Calculated properties

DFT (PBEsol) predicts that CsRbAg6Te2S2 (Cm, monoclinic) has a volume of 32.4 Å³ per atom.
DFT (PBEsol) gives KRhTe2 (R3m, rhombohedral) a volume of 27.5 Å³ per atom.
PET-OMAD-S (machine-learned potential) predicts that BaZn2InSn (P4/nmm, tetragonal) has a volume of 24.5 Å³ per atom.
DFT (PBEsol) predicts that Sc10Bi3Sb5Te2 (Amm2) has a volume of 25.0 Å³ per atom.
DFT (PBEsol) predicts that Ru4Sb3AsS4 (P1, triclinic) has a volume of 17.6 Å³ per atom.
r2SCAN meta-GGA predicts that CoNiCu4 (Cm, monoclinic) has a volume of 11.2 Å³ per atom.
PET-OMAD-S (machine-learned potential) predicts that TaNbO5 (Cm, monoclinic) has a volume of 18.0 Å³ per atom.
BEEF-vdW gives Al3Ga3S6Te2Se (Cm, monoclinic) a volume of 25.2 Å³ per atom.
DFT (PBEsol) gives ScPdAu4 (C2/m, monoclinic) a volume of 16.8 Å³ per atom.
rVV10 predicts that ZrTeS4 (C2/m) has a volume of 24.2 Å³ per atom.
vdW-DF2 predicts that TaNi2 (Fmmm) has a volume of 13.8 Å³ per atom. As measured, TaNi2 (I4/mmm) has a volume of 13.23 Å³/atom (diffraction).
HSE06 hybrid DFT predicts that Mg2AgAlSe4 (I-42m) has a volume of 25.5 Å³ per atom.